DFT results

- Bi3AsSe6, sheet, +2.4% uniaxial strain along a shortest lattice vector: DFT (PBE) lattice constant a 4.180 Å, b-axis length 7.085 Å, ⟨dNN⟩ 2.795 Å, distance between the outermost atomic planes 6.942 Å, d_min(As–first shell) 2.489 Å, longest center-to-vertex distance in the As coordination polyhedron 3.174 Å
- Ca₄V₂O₉ (P6₃/m): PBE+U lattice constant a 5.543 Å, cell length c 14.92 Å
- GaAl₂As₃ (I4̄m2), (001)-plane biaxial strain: -2%: DFT (PBE) lattice constant a 3.981 Å, cell length c 17.48 Å, volumetric mass density 4.177 g/cc, ⟨dNN⟩ 2.465 Å, d_min(Al–first shell) 2.463 Å, longest center-to-vertex distance in the Al coordination polyhedron 2.466 Å
- ScNi₅ (P6/mmm), under uniaxial strain of -2.4% in the [0001] direction: DFT (PBE) lattice constant a 4.776 Å, cell length c 3.869 Å, volumetric mass density 7.351 g/cc, ⟨dNN⟩ 2.439 Å, d_min(Sc–first shell) 2.758 Å, longest center-to-vertex distance in the Sc coordination polyhedron 3.073 Å [lab value: unstrained ScNi5 (P6/mmm): a = 4.69, c = 3.887 Å (diffraction)]